orthorhombic Rb2Se3 (space group Cmc21, #36); r2SCAN+rVV10; calculated band gap: 0.96 eV
monoclinic Ag2GeHgS2Te2 (space group C2, #5); HSE06; calculated band gap: 0.74 eV
cubic InTe (space group Fm-3m, #225); r²SCAN; calculated band gap: 0.00 eV; vs experimental value: InTe (tetragonal TlSe-type, I4/mcm): band gap = 0.4 eV (77 K, scanning tunnelling spectroscopy)
InSiSe3 (space group R-3); HSE06; calculated band gap: 1.68 eV
orthorhombic CoO6Y3 (space group Cmc21, #36); HSE06; calculated band gap: 3.32 eV
orthorhombic MnO5V2 (space group Cmcm, #63); HSE06; calculated band gap: 3.59 eV
Ca6MoO8 (space group Fm-3m); HSE06; calculated band gap: 1.81 eV
BaSi6N8 (space group Imm2); HSE06; calculated band gap: 4.52 eV
tetragonal NdSbSc (space group I4/mmm, #139); r²SCAN (remark: 4f levels left out); calculated band gap: 0.00 eV
triclinic BaGa2Se6Si (space group P1, #1); HSE06; calculated band gap: 3.04 eV; vs experimental value: BaGa2Se6Si (trigonal, R3): band gap = 2.88 eV
rhombohedral BrCsF6 (space group R-3, #148); HSE06+D3; calculated band gap: 5.40 eV
BaRhCu2 (space group R3m); r²SCAN; calculated band gap: 0.00 eV